DFT results

YZrIr2Al (space group I-4m2, No. 119), -1.2% [001] uniaxial strain
functional: mBEEF
V/N: 19 Å³ per atom

BaMg2O3 (space group Immm, No. 71), biaxially strained by -2.25% in the (010) plane
functional: DFT-r2SCAN
V/N: 13 Å³ per atom

double perovskite Ba2InSbO6
functional: SevenNet-0 (machine-learned potential)
V/N: 15 Å³ per atom

Co2GaGe2 (space group P-3m1, No. 164)
functional: TM
V/N: 13 Å³ per atom

Sr2CN2Cl2 (space group C2/m, No. 12)
functional: PET-OMAD-S (machine-learned potential)
V/N: 21 Å³ per atom
expt.: volume = 20.98 Å³/atom (diffraction)

Cd5Se2Te3 (space group R3m, No. 160)
functional: Stillinger-Weber (force field)
V/N: 31 Å³ per atom

Ba3FeBi2O9 (space group P-3m1, No. 164)
functional: DFT-HSE06
V/N: 15 Å³ per atom

In2AlN2As (space group P3m1, No. 156)
functional: optB86b-vdW
V/N: 18 Å³ per atom